rev-vdW-DF2 predicts that ZrGeTe4 in Cmc21 (at 1.5 GPa) has a cell volume per atom of 28.2 Å^3/atom. Measurements on ZrGeTe4 (Cmc21) at ambient pressure find a volume of 29.04 Å³/atom (150 K, diffraction).